Computed values

[PBEsol+SOC] indium copper manganese sulfide (In2CuMnS4) (Amm2): theoretical Eg = 0.00 eV
[r²SCAN] Mg3Hg3Se4Te2 (P3m1): enthalpy of formation = -0.75 eV/atom
[GGA-PBEsol] SbGaF6 (R-3) (remark: doubtful): harmonic average of the effective mass of holes over crystal directions = 2.278 mₑ
[PET-OMat-S (machine-learned potential)] BaYPdNiO5 (P4mm): bulk modulus = 121 GPa
[r2SCAN+D3(BJ)] CI3F3Sn (C2/m): atomic volume = 31.2 Å³/atom
[GFN1-xTB (tight binding)] B2NAs (Cm): theoretical Eg = 0.00 eV
[sX-LDA] ScHfNO2 (I2_12_12_1), +2% biaxial strain in the (001) plane, other dimensions held: theoretical Eg = 3.11 eV
[DFT-LDA] intermetallic Pd5Hg (C2/m): density of states within about 0.2 eV of the Fermi energy = 1.419 states/eV per atom
[HSE] LaInHgSe3 (Cmcm): theoretical lowest direct bandgap = 1.632 eV
[r2SCAN+rVV10] NiOF3 (C2/m), -1.6% uniaxial strain along [010]: unit-cell edge length a = 11.87 angstrom, unit-cell parameter b = 2.952 angstrom, c-axis length = 7.122 angstrom, ρ = 3.631 g/cm³, mean nearest-neighbour distance = 1.723 angstrom, shortest bond length from F to its first coordination sphere = 1.765 angstrom
[r²SCAN] orthorhombic copper germanium selenide: unit-cell edge length a = 3.987 angstrom, unit-cell parameter b = 11.72 angstrom, c-axis length = 5.539 angstrom, ρ = 5.600 g/cm³, mean nearest-neighbour distance = 2.386 angstrom, shortest bond length from Ge to its first coordination sphere = 2.375 angstrom; vs expt.: a = 11.854, b = 3.954, c = 5.489 Å (polycrystal, 295 K, powder X-ray diffraction, on the paper's own axes), density = 5.57 g/cm³
[HSEsol] C13H6Se12 (P-1): theoretical lowest direct bandgap = 1.494 eV
[r²SCAN] titanium niobium germanide (Ti2Nb2Ge3) (R-3m): atomic volume = 18.0 Å³/atom
[GGA-PBEsol] B2 ZnY: ρ = 5.867 g/cm³, mean nearest-neighbour distance = 3.050 angstrom, unit-cell edge length a = 3.521 angstrom, mean distance between the zinc site and the 8 closest atoms = 3.050 angstrom; vs expt.: a = 3.577 Å (CsCl type, 298 K)
[rVV10] Fe2P2N3Br3 (P1): unit-cell edge length a = 5.457 angstrom, unit-cell parameter b = 5.457 angstrom, c-axis length = 8.306 angstrom, ρ = 3.695 g/cm³, mean nearest-neighbour distance = 1.952 angstrom
[MS2] Mg2SiO4 (magnesium orthosilicate) (P-3m1), -0.8% biaxial strain in the (0001) plane: harmonic average of the effective mass of holes over crystal directions = 3.344 mₑ, energy relative to the unstrained structure = 1.219 meV per atom, mean in-plane stress σ∥ (positive = tensile) = -2.039 GPa
[r²SCAN] intermetallic FeCo8 (I4/mmm), +1.6% uniaxial strain along [100], other dimensions held: density of states within about 0.2 eV of the Fermi energy = 0.690 states/eV per atom, spin polarisation in the vicinity of the Fermi level = -63.77 %, maximum atom-resolved spin moment = 2.841 Bohr magnetons
[SevenNet-l3i5 (machine-learned potential)] La2Ga2In2O (I4/mmm) (remark: without LO-TO splitting): ω_max(Γ) = 444 cm^-1
[r²SCAN] wurtz-stannite MgCu2SiSe4, +4.5% biaxial strain in the (010) plane: distance from Si to its farthest first-shell neighbor = 2.346 angstrom, out-of-plane strain ε⊥ for the (010) orientation = -3.744 %
[GGA-PBEsol] intermetallic WIr2Ga (P4/mmm): single-crystal elastic constant C13 = 212.9 GPa, single-crystal elastic constant C33 = 368.2 GPa, single-crystal elastic constant C44 = 127.9 GPa, Poisson's ratio (Voigt–Reuss–Hill average) = 0.301, speed of sound (longitudinal, polycrystalline) = 5.016 km s⁻¹, vt (polycrystal) = 2.674 km s⁻¹
[PET-MAD-S 1.6 (machine-learned potential)] intermetallic Lu4CuIn3 (P4/mmm), +2.4% biaxial strain in the (001) plane: energy relative to the unstrained structure = 7.391 meV per atom, mean in-plane stress σ∥ (positive = tensile) = 1.980 GPa
[r2SCAN+D3(BJ)] C4Cl4S3 (P-1), -1.5% biaxial strain in the (001) plane: atomic volume = 20.2 Å³/atom; vs expt.: unstrained C4Cl4S3 (P-1): volume = 21.18 Å³/atom (180 K, diffraction)
[PET-OMat-S (machine-learned potential)] intermetallic Cr3Sn (Pm-3n): enthalpy of formation = 0.29 eV/atom
[GGA-PBEsol] scrutinyite (lead(IV) oxide): atomic volume = 13.7 Å³/atom; vs expt.: volume = 13.49 Å³/atom (diffraction)